DFT results

Crystal & Symmetry & Case & Method & Result & experimental value \\
\hline
Ba$_{2}$GaSe$_{4}$ & P2$_{1}$/c & - & optB86b-vdW & volume 30 Å³/atom & - \\
BiClTe & P6$_{3}$mc & - & revTPSS & volume 37 Å³/atom & - \\
HoMnO3 & P63cm & - & SCAN & lattice constant a 6.057 Å; lattice constant c 11.397 Å & a = 6.141, c = 11.412 Å (hexagonal) \\
C16 NiZr$_{2}$ & I4/mcm & - & r2SCANh & lattice constant a 6.435 Å; lattice constant c 5.299 Å & a = 6.49, c = 5.27 Å (CuAl2 type) \\
KO$_{10}$V$_{4}$ & Cmcm & - & DFT-PBEsol & lattice constant a 3.654 Å; lattice constant b 11.327 Å; lattice constant c 18.980 Å & a = 3.678, b = 11.612, c = 18.633 Å (diffraction, on the paper's own axes) \\
Ag$_{8}$GeS$_{6}$ & Pna2$_{1}$ & geometry optimized with r2SCAN & PBEsol-1/2 & calculated band gap 1.6 eV & band gap 1.39 eV (single crystal, photocurrent quantum yield spectra) \\
Ag$_{2}$Cs$_{2}$S$_{4}$Ti & P4$_{2}$/mcm & r2SCAN+rVV10 optimized structure & B3LYP & calculated least direct gap 3.23 eV & - \\
chalcostibite CuS$_{2}$Sb & Pnma & - & DFT (LDA) & volume 19 Å³/atom & volume 20.69 Å³/atom (diffraction) \\